HSE run on ZrTa8Nb2, (001) film, about 7 Å thick (on the ordered crystal's own axes), with W for the outermost Ta finished: vacuum work function = 3.85 eV
GGA-PBEsol run on Ag6Mo2O7F3Cl [P3m1] finished: a-axis length = 7.408 Å, unit-cell edge length c = 5.785 Å [observed: a = 7.449, c = 5.919 Å (diffraction)]
SG4 run on SrIrGe3 [I4mm], (100) surface, 13.3 Å film (remark: doubtful: it includes the strain energy of another functional's geometry) finished: surface energy γ = 1.07 J/m^2
r²SCAN run on monoclinic InTlF₃ [C2/m, No. 12] finished: E_form = -2.29 eV atom⁻¹
r²SCAN+SOC run on ThBrCl [P21/m], sheet, 2 layers finished: DOS within ~0.2 eV of EF = 0.422 states/eV per atom
rigid-ion Morse (force field) run on (0 0 1)-oriented orthorhombic SnO₂ surface [Pnma, No. 62], 16.9 Å film finished: surface energy γ = 1.35 J/m^2
r²SCAN run on orthorhombic HgBa₂AsP [Cmc2₁, No. 36] finished: harmonic mean of the directional hole effective masses = 0.293 m_0, mixing energy relative to Ba₂HgAs₂ and Ba₂HgP₂ in the Cmc21 structure = -4.357 meV atom⁻¹
r²SCAN+D3(BJ) run on (112̄0)-oriented hexagonal Ca₂NCl surface [P6₃/mmc, No. 194], 3.6 Å film (remark: doubtful: it includes the strain energy of another functional's geometry) finished: surface energy γ = 0.89 J/m^2
vdW-DF3-opt2 run on ZnTe [F-43m], W substituting for Zn, 1 in 16 (remark: doubtful: it includes the strain energy of another functional's geometry) finished: ΔE_sub = 4.70 eV
GGA-PBEsol run on orthorhombic SiSO [I2₁2₁2₁, No. 24] finished: G_VRH = 25.54 GPa, polycrystalline Young's modulus (Hill) = 59.89 GPa, νH = 0.172, polycrystalline longitudinal sound velocity = 5.292 km/s, transverse acoustic velocity vT in polycrystalline form = 3.329 km/s, θD from the mean sound velocity = 414.1 K
r²SCAN run on tetragonal AlMnSi [I4mm, No. 107], Ge replacing Si (GeSi), 1 in 16 finished: a-axis length = 3.005 Å, unit-cell edge length c = 7.928 Å, ⟨dNN⟩ (dopant site, 14-fold coordination) = 2.682 Å, lattice volume change on a per-atom basis = 0.474 %
PET-OMat-S (machine-learned potential) run on Mg3Zn4Se7 [R3m] finished: E_form = -0.93 eV atom⁻¹